[TM] intermetallic Ta2WMo (space group F-43m): density of states within about 0.2 eV of the Fermi level = 0.727 states/eV per atom, mean Fermi velocity = 6.540 10⁵ m/s
[PBEsol] ThO2 (thorium oxide) (space group Fm-3m), at 6 gigapascals: volume = 13.9 Å³ per atom; vs experiment: ThO2 (Fm-3m) at ambient pressure: volume 14.57 Å³/atom (diffraction)
[PBEsol] Rb2Cs2ThO4 (rubidium cesium thorium oxide) (space group C2/m): electron effective mass = 0.49 electron masses
[r²SCAN+D3(BJ)-ATM] O1 Sc1 Se1 (space group Cmce): volume = 15.3 Å³ per atom
[GW (G₀W₀@HSE06)] CdSnBr4 (cadmium tin bromide) (space group C2/m): calculated band gap = 3.77 eV
[HSE06] O1 Sr1 Te1 Zn1 (space group P6_3mc): volume = 23.6 Å³ per atom
[HSE06] argutite (GeO2), -1% [001] uniaxial strain: calculated band gap = 3.81 eV; vs experiment: unstrained GeO2 (rutile, P42/mnm): band gap 4.68 eV
[r2SCAN] InAlSb2 (indium aluminum antimonide) (space group P-4m2), at 3 gigapascals: volume = 30.5 Å³ per atom
[r2SCAN] BaSrAu2P2 (barium strontium gold phosphide) (space group Imm2): volume = 24.5 Å³ per atom
[r2SCAN] Si4SeS5O2 (space group P1): electron effective mass = 0.62 electron masses
[optPBE-vdW] intermetallic Cu8Ga (space group I4/mmm): density of states within about 0.2 eV of the Fermi level = 0.304 states/eV per atom
[r2SCAN] Ba6 S2 Se6 Zr1 (space group I4/mmm): mean electronic relative permittivity = 4.722, long-wavelength refractive index (mean over directions) = 2.173, birefringence (extraordinary less ordinary index) = -0.001
[MS1] ScTiCo4 (space group F-43m): calculated band gap = 0.00 eV
[MS1] Ba1 O6 Sb1 V1 (space group P312): electron effective mass = 1.03 electron masses
[PET-OMAD-S (machine-learned potential)] AuPbSb (gold lead antimonide) (space group F-43m): volume = 26.9 Å³ per atom
[PBEsol] C1 Nb1 O1 Zr1 (space group P4/mmm), in the ZrNbCN lattice: phonon-limited resistivity at 300 K = 26.1 μΩ cm